Computed values

## Sn$_{2}$Ba$_{3}$O$_{7}$ (space group Cmmm), +2% equibiaxial strain in (001), other strain components zero
DFT-PBEsol results
strain energy: 5.889 meV per atom
average in-plane stress (tensile positive): 2.786 GPa

## NbNi8 (space group I4/mmm)
MACE-MPA-0 (machine-learned potential) results
atomic volume: 11.6 Å^3/atom

## PbSnGe$_{2}$Te$_{6}$ (space group P312), ε$_{biax}$ = -0.5% in the (0001) plane
rVV10 results
atomic volume: 33.5 Å^3/atom

## B2 MnNi
DFT-PBEsol results
near-Fermi-level density of states (DOS, window half-width ≈ 0.2 eV): 0.778 states/eV per atom
Fermi-surface average of v$_{F}$: 3.466 10⁵ m/s
spin polarisation of the electronic states near the Fermi level: -63.49 %
largest local magnetic moment (spin contribution): 3.334 Bohr magnetons

## TiTaCr4 (space group F-43m)
optB88-vdW results
E$_{form}$: -0.12 eV atom⁻¹

## AgTiZr (space group I4mm)
rev-vdW-DF2 results
single-crystal elastic constant C13: 100.3 GPa
single-crystal elastic constant C33: 143.8 GPa
single-crystal elastic constant C44: 70.37 GPa
Poisson's ratio (Voigt–Reuss–Hill average): 0.322
polycrystalline longitudinal elastic wave velocity v$_{l}$: 4.889 km s⁻¹
transverse acoustic velocity v$_{T}$ in polycrystalline form: 2.505 km s⁻¹

## LaCuAuGe2 (space group F222)
DFT-r2SCAN results
near-Fermi-level density of states (DOS, window half-width ≈ 0.4 eV): 0.261 states/eV per atom

## MgZn2O3 (space group P3m1)
CAM-B3LYP results
calculated lowest direct band-gap energy E$_{dir}$: 6.129 eV
expt.: MgZn2O3 (alloy, P63mc): band gap = 3.99 eV (film, optical transmission)